First-principles data

Calculations on NaAlAsH [P63mc, #186] (on the lattice of NaAlPH) with MN15-L yield a calculated band gap E_g of 2.29 eV.

Calculations on PbZn4Te5 [Imm2, #44] with GW (G0W0 from r2SCAN) yield a calculated band gap E_g of 1.60 eV.

With PBEsol+U+SOC, we obtain for LiSmS2 [R-3m, #166] a calculated band gap E_g of 1.35 eV.

With DD-RSH-CAM+SOC, we obtain for In2Al2PSb2As [C2, #5] (on the lattice of Ga2Al2PSb2As) a calculated band gap E_g of 1.50 eV.

Calculations on NaRuF6 [R-3] (-0.5% biaxial strain in the (0001) plane) with r2SCANh yield a calculated band gap E_g of 3.24 eV.

In the lab, SbF3 (Ama2) at ambient pressure shows an optical gap of 4.3 eV (UV-vis-NIR absorption edge). With GW (G0W0 from PBEsol), we obtain for antimony trifluoride [Ama2, #40] (at 1 GPa) (remark: doubtful: the step to a band edge, which was taken from another method's bands, may not hold here) a calculated band gap E_g of 6.75 eV.

Calculations on Hf2ZnNi3Al2 [P-4m2, #115] with r2SCAN-L yield a calculated band gap E_g of 0.00 eV.

With HSE06, we obtain for ZnPd2In [Fm-3m, #225] a calculated band gap E_g of 0.00 eV.

With TASK, we obtain for InGaAl3N5 [R3m, #160] (+3% biaxial strain in the (0001) plane) a calculated band gap E_g of 2.40 eV.

Calculations on Sb2O2Se [P21/m, #11] with r2SCAN+D3(BJ) yield a calculated band gap E_g of 1.92 eV.

With DD-RSH-CAM, we obtain for potassium dichloroiodate [C2/c, #15] a calculated band gap E_g of 5.23 eV.

Experiment gives GaSb (F-43m) a band gap of 0.81 eV (zincblende, 4 K). With PBE0, we obtain for gallium antimonide a calculated band gap E_g of 1.46 eV.

In the lab, SiC (4H, P63mc) at ambient pressure shows a band gap of 3.25 eV (indirect). With QSGW, we obtain for 4H-silicon carbide (at 5 GPa) a calculated band gap E_g of 3.50 eV.

With HISS+SOC, we obtain for NbAu2 [P6/mmm, #191] a calculated band gap E_g of 0.00 eV.

With HSE06, we obtain for CaMgLaAg [F-43m, #216] a calculated band gap E_g of 0.00 eV.

With HSE06, we obtain for Cu2Al2SeSTe2 [C2, #5] a calculated band gap E_g of 1.80 eV.